{"formula": "wurtzite BeTe", "case": "(112̄0) biaxial strain, ε = -0.75%", "xc": "PBEsol", "minimum optical phonon frequency ω_min at the Γ point (imaginary modes negative) [1/cm]": 64.24, "mean κ_lat (T = 300 K) [W/m·K]": 69.80, "phonon thermal conductivity κph in the plane normal to c at room temperature [W/m·K]": 71.25, "κL,c(300 K) [W/m·K]": 66.90, "orientation-averaged phonon thermal conductivity at room temperature for isotopically pure material [W/m·K]": 131.6}
{"formula": "Tl2SiSe3", "sg": "P-1", "xc": "PBEsol", "minimum optical phonon frequency ω_min at the Γ point (imaginary modes negative) [1/cm]": 24.00}
{"formula": "TiSnO4", "sg": "I-4m2", "xc": "r2SCAN", "minimum optical phonon frequency ω_min at the Γ point (imaginary modes negative) [1/cm]": 101.1, "average high-frequency dielectric constant": 4.833, "isotropically averaged refractive index n(λ → ∞)": 2.198, "refractive index difference ne − no": -0.060}
{"formula": "GaZn₃Zr₂", "sg": "No. 25", "xc": "PBEsol", "volume per atom [Å^3/atom]": 17}
{"formula": "Mn₃Nb₂Hf", "sg": "No. 123", "xc": "PET-OMat-S (machine-learned potential)", "volume per atom [Å^3/atom]": 15}
{"formula": "antiperovskite SnCa₃O", "xc": "LDA", "minimum optical phonon frequency ω_min at the Γ point (imaginary modes negative) [1/cm]": 126.1}
{"formula": "SbScSe₂Te", "sg": "No. 8", "xc": "HSE06+D3(BJ)", "formation enthalpy [eV per atom]": -1.0}
{"formula": "SrLiP", "sg": "No. 129", "xc": "LDA", "formation enthalpy [eV per atom]": -1.1}
{"formula": "RuInCsH₆", "sg": "No. 149", "xc": "PBEsol+DMFT", "largest local d moment surviving at long times in the paramagnet [μB]": 0.000, "maximum instantaneous local moment of a d shell [μB]": 1.293}
{"formula": "Ni₁₀PtFe", "sg": "No. 12", "xc": "optB86b-vdW", "remark": "doubtful: it includes the strain energy of another functional's geometry", "excess enthalpy over a mechanical mixture of Cmmm FeNi₅ and Cmmm PtNi₅ [meV per atom]": 7.793}
{"formula": "Li2ThBr2I4", "sg": "C2/m", "xc": "PET-MAD-S 1.6 (machine-learned potential)", "volume per atom [Å^3/atom]": 42}
{"formula": "Sn3PO4F3", "sg": "P1", "case": "on the lattice of Ge3PO4F3", "xc": "HSE06", "theoretical band-gap energy [eV]": 4.5, "measured": "unstrained Sn3PO4F3 (R3): band gap 4.31 eV (powder, 295 K, diffuse reflectance)"}
{"formula": "Al₃Ga₃TeSe₂S₃", "sg": "No. 157", "case": "(0001) biaxial strain, ε = +1%", "xc": "DSH+SOC", "theoretical band-gap energy [eV]": 2.3}
{"formula": "Zn₂Ni₃CoSc₆", "sg": "No. 107", "xc": "N12", "D(E) averaged from about 0.4 eV below to about 0.4 eV above EF [states/eV per atom]": 0.723, "excess enthalpy over a mechanical mixture of P4/mmm Sc₃Co₂Zn and P4/mmm Sc₃Ni₂Zn [meV per atom]": -0.043}
{"formula": "Pb₅SnSi₂", "sg": "No. 82", "xc": "PBEsol", "volume per atom [Å^3/atom]": 34}
{"formula": "GaAuPtMg₂", "sg": "No. 15", "xc": "HSE06", "formation enthalpy [eV per atom]": -0.7}